Cl₃I₃Zn₂ in C2, no. 5 | r2SCANh (remark: without LO-TO splitting) | highest-frequency Γ mode without LO–TO splitting: 300 1/cm
Ba₃S₆Sc₂ in R-3c, no. 167 | r2SCAN meta-GGA | incompressibility: 55 GPa
InS₄Sb in I-4, no. 82 | r2SCAN+rVV10 | magnetic moment per atom: 0.00 Bohr magnetons per atom
AgAlGeTe₄ in I-4, no. 82 | HSE06+D3 | theoretical bandgap energy: 0.95 eV
CsHgInSe₃ in C2/c, no. 15, temperature: 300 | Boltzmann equation in r2SCAN | average frequency-normalised phonon broadening at room temperature at the r2SCAN level: 9.2 %
C14 Laves phase CaCd₂ | r2SCAN meta-GGA | theoretical bandgap energy: 0.00 eV
thallium phosphide (101) surface in P2₁2₁2₁, no. 19 | r2SCAN meta-GGA | E_surf: 0.15 J m⁻²
rock-salt scandium monoantimonide | r2SCAN meta-GGA | V/N: 25.4 Å³/atom; vs lab value: volume = 25.05 Å³/atom (diffraction)